Simulation summary

crystal	space group	case	theory	remark	result	experimental value
Ag3NbSe4	Ima2	-	DFT (PBE)	-	density of states within about 0.4 eV of the Fermi level 0.314 states/eV per atom	-
ferroelectric LiNbO₃	-	-	DFT (PBEsol)	-	volume 10.5 Å³ per atom	volume = 10.55 Å³/atom (diffraction)
trigonal ordered Cd₀.₅Zn₀.₅O	P3m1	-	DFT (PBEsol)	-	lattice constant a 3.373 Å; lattice constant c 5.630 Å; density 6.279 g/cm³; mean distance to the nearest neighbour 2.015 Å; shortest distance from Zn to its first shell of neighbours 1.938 Å; longest distance from Zn to its first shell of neighbours 2.030 Å	-
tetragonal Hf₂TiC₂O	I4/mmm	-	DFT (PBEsol)	-	density 10.74 g/cm³; mean distance to the nearest neighbour 2.175 Å; lattice constant a 3.210 Å; lattice constant c 13.35 Å; mean distance from the C site to its 6 nearest neighbours 2.257 Å	-
hexagonal Nb₄C₂PS	P6̄m2	+2.4% biaxial strain in the (0001) plane	DFT (PBE)	-	density of states within about 0.2 eV of the Fermi level 0.384 states/eV per atom; energy relative to the unstrained cell 13.91 meV/atom; mean in-plane stress, positive in tension 6.814 GPa	-
monoclinic PtPd₅Ge₂Si	Pm	+2% uniaxial strain along [100]	DFT (PBE)	-	longest distance from Si to its first shell of neighbours 2.596 Å; mean transverse strain -0.922 %	-
rhombohedral Mg₂AsI	R3m	-	PET-OMat-S+D3(BJ) (machine-learned potential)	-	formation energy -0.65 eV per atom	-
SnGeS2	Pmc21	-	MS2	doubtful: it includes the strain energy of another functional's geometry	formation energy -0.37 eV per atom	-
GeTiO3	Pm-3m	-	DFT (PBE)	doubtful	mean electron effective mass 0.28 electron masses	-
In3GaP4	R3m	+1.5% uniaxial strain along [0001]	GFN1-xTB (tight binding)	-	volume 25.5 Å³ per atom	-
zinc-blende CuBr	-	+3% biaxial strain in the (001) plane, other dimensions held	PET-OMAD-S (machine-learned potential)	without LO-TO splitting	highest zone-center phonon frequency 117 cm⁻¹	unstrained CuBr (F-43m): highest zone-centre phonon = 138 cm⁻¹ (single crystal, 80 K, Raman)
rhombohedral ScGaO₃	R32	on the lattice of InGaO3	DFT (PBEsol)	-	theoretical band gap 3.40 eV	-
hexagonal LiCd	P6̄m2	-	PBE+D3(BJ)	-	density of states within about 0.2 eV of the Fermi level 0.415 states/eV per atom; mean Fermi velocity 9.483 10⁵ m/s	-
MgCuO2	Cmme	-	DFT (r2SCAN)	-	density 5.339 g/cm³; mean distance to the nearest neighbour 2.014 Å; lattice constant a 6.006 Å; lattice constant b 8.242 Å; lattice constant c 3.012 Å; shortest distance from Cu to another atom 1.959 Å	-
trigonal Au₂AgIn₂	P3m1	at 2 GPa	DFT (LDA)	doubtful	density of states within about 0.2 eV of the Fermi level 0.325 states/eV per atom	-
hexagonal Li₃Bi	P6₃/mmc	-	DFT (PBE)	-	volume 21.1 Å³ per atom	-
hexagonal SrInCoO₄	P6̄	-	PBE+U	-	formation energy -1.99 eV per atom	-
cubic In₃BP₄	P4̄3m	-	MS2	-	mean electron effective mass 0.27 electron masses	-
orthorhombic Pb₂BiNbO₆	Pmm2	-	DFT (PBE)	-	mean electron effective mass 0.58 electron masses	-
NaCl-type SnSb	-	+2.4% biaxial strain in the (001) plane, other dimensions held	DFT (PBEsol)	without LO-TO splitting	highest zone-center phonon frequency 100 cm⁻¹	-
tetragonal SrAl₂HfO₆	P4/mmm	-	SevenNet-l3i5 (machine-learned potential)	-	elastic constant C44 123.3 GPa	-
trigonal TiSn₃S₇Se	P3m1	-1.6% uniaxial strain along [1-100]	PBE+D3(BJ)	-	lattice constant a 3.578 Å; lattice constant c 23.43 Å; density 4.479 g/cm³; mean distance to the nearest neighbour 2.531 Å; shortest distance from S to its first shell of neighbours 2.410 Å; longest distance from S to its first shell of neighbours 2.570 Å	-
tetragonal Sc₂O₂Te	I4/mmm	-	DFT (PBEsol)	-	volume 15.9 Å³ per atom	-
monoclinic AuCuIn₂O₄	C2/m	-0.8% uniaxial strain along [100]	DFT (PBEsol)	-	lattice constant a 11.99 Å; lattice constant b 3.326 Å; lattice constant c 5.729 Å; density 8.137 g/cm³; mean distance to the nearest neighbour 1.987 Å; shortest distance from In to its first shell of neighbours 2.173 Å	-
tetragonal CaPbS₂	P4/mmm	-	DFT (PBE)	doubtful	mean electronic relative permittivity 10.50; long-wavelength refractive index (mean over directions) 3.240	-
IrCu	C2/m	-	SevenNet-l3i5 (machine-learned potential)	-	shear modulus (Hill average) 34.53 GPa; Young's modulus (Hill average) 97.81 GPa; Poisson's ratio (Hill average) 0.416; longitudinal speed of sound in a polycrystal 4.012 km/s; transverse speed of sound in a polycrystal 1.519 km/s; elastic Debye temperature 211.9 K	-
CdI₂	-	2D sheet	CHGNet 0.3.0 (machine-learned potential)	-	lowest optical phonon at the zone centre (negative if imaginary) 38.41 cm⁻¹	-
NbSi2	Cmcm	-	DFT (PBEsol)	-	volume 14.8 Å³ per atom	NbSi2 (P6222): volume = 14.60 Å³/atom (diffraction)
TaNbP2	Imm2	-	DFT (PBE)	without LO-TO splitting	highest zone-center phonon frequency 395 cm⁻¹	-
cubic Ba₂SbTaO₆	Fm3̄m	at 2.5 GPa	HSEsol	-	theoretical band gap 2.47 eV	-
rhombohedral InBN₂	R3m	-	PET-OMat-S (machine-learned potential)	-	formation energy 0.13 eV per atom	-
trigonal InGa₂Al₃N₆	P3m1	-2.4% biaxial strain in the (10-10) plane	DFT (r2SCAN)	-	volume 11.2 Å³ per atom	-